Calculations on tetragonal O$_{11}$P$_2$U$_2$ (#139) with r2SCAN meta-GGA yield a magnetic moment of 0.00 μB/atom. With r2SCAN meta-GGA, we obtain for tetragonal NSbTh (#129) a volume of 21.4 Å³/atom. With r2SCAN meta-GGA, we obtain for orthorhombic BaNiS$_3$V (#63) (remark: the magnetic order is undecided) a largest atomic moment of 2.01 μB, a magnetisation of 0.10 T and a size of the spin polarisation at Fermi level of 100 %. Calculations on Fe7O9F3 (P1) with r2SCAN+U yield a volume of 10.9 Å³/atom. Calculations on monoclinic ClRhS (#11) with r2SCAN+rVV10 yield a magnetic moment of 0.00 μB/atom. Calculations on L12 Ir$_3$Ta (#221) with DFT (PBE) yield a volume of 15.1 Å³/atom. In experiments on it, the volume is 14.70 Å³/atom (diffraction). Calculations on monoclinic As$_3$Eu$_2$Zn$_2$ (#12) with DFT (PBE) yield a largest atomic moment of 6.76 μB, a magnetisation of 1.00 T, a size of the spin polarisation at Fermi level of 58 % and a lead of parallel spins over the best other order of 5 meV per magnetic atom. Calculations on MgPuO2(OH)4·2H2O (P1) with r2SCAN+rVV10 (remark: the magnetic order is undecided) yield a largest atomic moment of 1.71 μB, a magnetisation of 0.16 T and a lead of parallel spins over the best other order of 0.1 meV per magnetic atom. Calculations on orthorhombic LaPS$_4$Th$_2$ (#33) with r2SCAN+rVV10 yield a density of 6.71 g/cm³ and a cohesive energy of 6.33 eV/atom. Calculations on orthorhombic perovskite O$_3$OsSr with r2SCAN meta-GGA yield a density of 8.77 g/cm³, an energy above competing phases of 68 meV/atom, a cohesive energy of 5.62 eV/atom and a states at Fermi level of 0.22 per eV per atom. Calculations on orthorhombic BO$_4$ScV (#62) with r2SCAN meta-GGA yield a formation energy of -2.90 eV/atom. With r2SCAN meta-GGA, we obtain for SrAg5 (P6/mmm) a calculated band gap of 0.00 eV.